As measured, Cr4 K1 O8 (I4/m) has a = 9.76, c = 2.93 Å.
Task: estimate the PBE+U result for Cr4 K1 O8 [I4/m, no. 87].
Answer: lattice constant a 9.941 Å and lattice constant c 3.001 Å

Q: What does DFT (PBE) give for Ge1 Si1 Sn1 [Cm, no. 8] (+0.8% biaxial strain in the (100) plane)?
A: The density of states within about 0.4 eV of the Fermi level is 0.135 states/eV per atom, the energy relative to the unstrained cell is 1.015 meV/atom and the mean in-plane stress, positive in tension is 0.841 GPa.

Task: estimate the DFT (PBEsol) result for B4 Os1 Ru1 [Pmm2, no. 25] (-1% biaxial strain in the (001) plane).
Answer: density of states within about 0.2 eV of the Fermi level 0.212 states/eV per atom, energy relative to the unstrained cell 3.939 meV/atom and mean in-plane stress, positive in tension -7.147 GPa

Task: estimate the MACE-MPA-0 (machine-learned potential) result for Co1 Nb2 O6 [P4₂/mnm, no. 136].
Answer: lowest optical phonon at the zone centre (negative if imaginary) -117.1 cm⁻¹

Q: What does DFT (PBE) give for Bi1 Se2 Tl1 [R3̄m, no. 166] (remark: doubtful: the gap is so narrow that the bands may be inverted)?
A: The mean electron effective mass is 0.10 m_e.

Task: estimate the PBE+D3 result for Ge7C [Cm].
Answer: formation energy 0.30 eV/atom

Task: estimate the DFT (PBEsol) result for In4 S1 [P4̄2₁c, no. 114].
Answer: formation energy -0.07 eV/atom

Task: estimate the DFT (PBEsol) result for Al4SbAs3 [P-43m].
Answer: formation energy -0.33 eV/atom